Computed values

formula  space group  system  method  remark  average volume per atom [Å^3/atom]  lab value
trigonal Zr2TaVN4  P3m1  -  PBEsol  -  10.6  -
tetragonal Hf4ZrRh  P4/mmm  -  TM  -  20.3  -
purple plague (AuAl2)  Fm-3m  -  PBEsol  -  18.0  volume 18.00 Å³/atom (diffraction)
MoTaS2Se2  P-6m2  -  r2SCAN+D3(BJ)  -  19.9  -
ε-Ti2N  P42/mnm  -  r2SCAN  -  12.3  volume 12.37 Å³/atom (diffraction)
WO3  P-421m  -0.75% biaxial strain in the (001) plane  PBEsol  doubtful: the cell's symmetry or starting geometry may have kept it from a lower structure  13.9  unstrained WO3 (P21/c): volume 13.24 Å³/atom (diffraction)
tetragonal NaBeP  P4/nmm  -  MACE-MPA-0 (machine-learned potential)  -  15.7  -
cubic Ba2AlTaO6 (barium aluminum tantalate)  Fm-3m  under uniaxial strain of +1% in the [001] direction  r2SCAN  -  12.7  -
orthorhombic ordered Zr2Si0.5Ge0.5  Imma  -  r2SCAN  -  19.9  -
hexagonal W3Te4  P63/m  under uniaxial strain of +3% in the [1-100] direction  PBEsol  -  23.6  -
cubic gallium antimonide  -  at a pressure of 3 GPa  LDA  -  26.3  -
VCo3Si4  R3  -  LDA  -  11.1  -